Q: What does DFT-r2SCAN give for a free-standing 2D crystal of GaGe$_{2}$SbS$_{5}$?
A: The harmonic average of the effective mass of holes over crystal directions is 0.576 m_0.

Task: estimate the DFT-PBEsol result for Mg3ZnO4 in R-3m (-1.5% biaxial strain in the (10-10) plane).
Answer: length of lattice vector a 3.000 Å, c lattice constant 28.80 Å, density ρ 4.542 g/cm³, average nearest-neighbor distance 2.083 Å, shortest center-to-vertex distance in the Zn coordination polyhedron 2.107 Å and longest Zn–neighbour distance in the first coordination sphere 2.148 Å

Task: estimate the rev-vdW-DF2 result for a sheet of BN (+2% biaxial strain in its plane).
Answer: electron affinity 1.7 eV

Q: What does DFT-PBEsol give for ZnSO$_{4}$ in I-4, No. 82?
A: The lowest optical phonon frequency at Γ (imaginary shown as negative) is 99.99 1/cm, the mean electronic dielectric constant ε$_{∞}$ is 2.411, the n$_{∞}$ (orientational average) is 1.553 and the birefringence (n$_{e}$ − n$_{o}$) is 0.019.
When ZnSO4 (zincosite) is measured, the refractive index is 1.669 (at 589 nm).

Task: estimate the DFT-r2SCAN result for TiRuNi$_{2}$Si$_{8}$ in P2/m, No. 10.
Answer: length of lattice vector a 6.262 Å, lattice parameter b 3.766 Å, c lattice constant 7.505 Å, density ρ 4.775 g/cm³, average nearest-neighbor distance 2.340 Å and angle β between the conventional lattice vectors a and c 105.2 deg

Q: What does MACE-MPA-0+D3(BJ) (machine-learned potential) give for wurtzite GaSb (uniaxially strained by -0.5% along [0001])?
A: The lowest optical phonon frequency at Γ (imaginary shown as negative) is 44.76 1/cm.

Task: estimate the WC result for Au3Cu in Pm-3m (+2% uniaxial strain along [001]).
Answer: density of states within about 0.2 eV of the Fermi energy 0.324 states/eV per atom and average Fermi velocity 8.311 10⁵ m/s

Task: estimate the DFT-PBEsol result for CuGaW$_{2}$O$_{8}$ in C2/c, No. 15 (+1% (100) biaxial strain).
Answer: V/N 11 Å³ per atom

Q: What does DFT-PBEsol give for Co$_{3}$Cu$_{3}$Sn$_{2}$ in Pmm2, No. 25 (uniaxially strained by -2.4% along [100])?
A: The net magnetic moment μ is 0.3 μ_B/atom.

Task: estimate the HSE06@PBE result for SnSi5C6 in R3 (+0.8% biaxial strain in the (0001) plane).
Answer: calculated E$_{g}$ 3.4 eV

Task: estimate the PET-OMAD-S (machine-learned potential) result for In$_{2}$Ga$_{2}$P$_{3}$As in Pmm2, No. 25 (uniaxially strained by -1% along [100]).
Answer: V/N 23 Å³ per atom

Q: What does DFT-PBEsol give for Sr$_{2}$ScNbO$_{6}$ in Amm2, No. 38?
A: The V/N is 13 Å³ per atom.

Q: What does PBE+D3(BJ) give for AuH$_{4}$BiO$_{4}$ in P2/m, No. 10?
A: The calculated E$_{g}$ is 2.2 eV.

Task: estimate the PET-OMat-S (machine-learned potential) result for AgGaO$_{2}$ in R3m, No. 160.
Answer: V/N 12 Å³ per atom
In experiments on AgGaO2 (Pna21), the volume is 13.59 Å³/atom (293 K, diffraction).

Q: What does optB88-vdW give for Ru$_{2}$NiSi$_{6}$ in Immm, No. 71?
A: The V/N is 15 Å³ per atom.

Q: What does PET-OMAD-S+D3(BJ) (machine-learned potential) give for CaMgS2 in R-3m?
A: The ΔE$_{f}$ is -2.0 eV per atom.

Q: What does r2SCAN+rVV10 give for RuSi$_{2}$ in Fm-3m, No. 225?
A: The density of states within about 0.2 eV of the Fermi energy is 0.688 states/eV per atom and the average Fermi velocity is 6.138 10⁵ m/s.

Task: estimate the vdW-DF-C09 result for MgSnN$_{2}$ in P3m1, No. 156.
Answer: bulk modulus K 112 GPa

Q: What does DFT-PBE give for ordered AlP$_{0.6}$As$_{0.4}$ in I-4m2, No. 119?
A: The elastic stiffness coefficient c$_{13}$ is 56.13 GPa, the elastic stiffness coefficient c$_{33}$ is 115.7 GPa, the elastic stiffness coefficient c$_{44}$ is 56.41 GPa, the VRH Poisson's ratio is 0.258, the Vickers hardness (empirical model) is 6.654 GPa and the longitudinal sound velocity v$_{l}$ (polycrystalline) is 6.869 km/s.

Q: What does PBE+D3(BJ) give for Bi4Te3SSe2 in Pm?
A: The V/N is 30 Å³ per atom.

Task: estimate the PW91 result for a free-standing 2D crystal of GeSSe (remark: doubtful: the gap is so narrow that the bands may be crossed or inverted).
Answer: calculated smallest direct gap 0.692 eV

Task: estimate the WC result for gamma-Cu$_{3}$Sn in Fm-3m, No. 225 (under an applied pressure of 3 GPa) (remark: doubtful: it includes the strain energy of another functional's geometry).
Answer: enthalpy relative to the Pmmn phase 62.82 meV atom⁻¹

Task: estimate the GFN1-xTB (tight binding) result for 6H-GeC (initial symmetry P63mc, configuration 1).
Answer: V/N 12 Å³ per atom

Q: What does DFT-PBE give for ordered Cd$_{0.5}$Hg$_{0.5}$Se in P3m1, No. 156 (uniaxially strained by +1.2% along [1-100])?
A: The lowest optical phonon frequency at Γ (imaginary shown as negative) is 27.84 1/cm.

Q: What does MACE-MPA-0 (machine-learned potential) give for MgCdZnO3 in P3m1?
A: The V/N is 14 Å³ per atom.

Q: What does PBE0 give for HfTiSn3S5Se5 in P3m1?
A: The calculated E$_{g}$ is 1.4 eV.

Task: estimate the DFT-PBEsol result for Hf$_{2}$TiVO$_{8}$ in Cm, No. 8 (+1.2% (001) biaxial strain).
Answer: longest V–neighbour distance in the first coordination sphere 1.664 Å and perpendicular strain ε$_{⊥}$ along the (001) normal -0.686 %

Task: estimate the DFT-PBEsol result for ordered Sn$_{0.5}$Ge$_{0.5}$Se$_{2}$ in P2$_{1}$/c, No. 14 (uniaxially strained by -0.8% along [010]).
Answer: calculated E$_{g}$ 0.0 eV

Task: estimate the PBE+D4 result for ordered In$_{0.5}$Al$_{0.5}$Sb in P-4m2, No. 115 (uniaxially strained by +2.4% along [001]).
Answer: lowest optical phonon frequency at Γ (imaginary shown as negative) 44.80 1/cm

Q: What does DFT (LDA) give for Cr$_{2}$Se$_{3}$ in R-3, No. 148 (uniaxially strained by +1.5% along [0001])?
A: The net magnetic moment μ is 0.0 μ_B/atom.

Task: estimate the DFT (LDA) result for NbCoCu in Imma, No. 74 (-1.6% (001) biaxial strain).
Answer: calculated E$_{g}$ 0.0 eV

Task: estimate the GLLB-SC result for K3NaS2O8 in P-3m1 (at 2.5 GPa).
Answer: CBM effective mass 0.57 m_0